Simulation summary

formula, space group, case, theory, remark, result, measured
trigonal MoSe3TeV, "P3m1, no. 156", -, HSE06+D3(BJ), -, magnetic moment per atom 0.17 μ_B/atom, -
rhombohedral CY, "R-3m, no. 166", on the lattice of YB, r²SCAN, -, electronic DOS in a window of about ±0.2 eV centered on the Fermi energy 0.480 states/eV per atom; Fermi velocity averaged over the Fermi surface 4.379 10⁵ m/s; intraband plasma frequency ωp (isotropic average) 4.623 eV; Drude ħω_p (ab-plane component) 5.516 eV; c-axis Drude plasma frequency 1.808 eV; directionally averaged resistivity–mean free path product 13.18 10⁻¹⁶ Ω m², -
D0a NbNi3, -, "+1.6% biaxial strain in the (010) plane, other dimensions held", r²SCAN, without LO-TO splitting, highest phonon wavenumber at q = 0 (without LO–TO splitting) 253 cm⁻¹, -
monoclinic Al5CuPt2, "Pm, no. 6", -, MACE-MPA-0 (machine-learned potential), doubtful: it relaxed to a cell whose proportions differ from the given one's by over 8%, lowest optical-branch frequency at the BZ center (negative for an imaginary mode) 58.54 cm⁻¹, -
R-phase BiFeO3, -, "-1.5% uniaxial strain along [0001], other dimensions held", r²SCAN, -, largest local spin magnetic moment μ_spin 3.875 μ_B, "BiFeO3 (R3c): ordered moment 3.9 μB (for Fe, give or take 0.2, including the spin that spreads onto neighbouring oxygen, at 5 K, by inelastic neutron scattering, on a single crystal)"
LN-type O3SnZn, -, +2.25% uniaxial strain along [0001], rigid-ion Morse (force field), -, E_strain 4.221 meV per atom; axial stress under uniaxial loading (tensile positive) 5.496 GPa, -
cubic Ba3O4Sr, "Pm-3m, no. 221", -, r²SCAN, -, lowest optical-branch frequency at the BZ center (negative for an imaginary mode) -78.52 cm⁻¹; average ε∞ 3.800; directionally averaged long-wavelength refractive index 1.949; signed birefringence (nε − nω) 0.000, -
orthorhombic Mg3SeTe2, "Immm, no. 71", -, PBEsol, -, E_form -0.95 eV/atom, -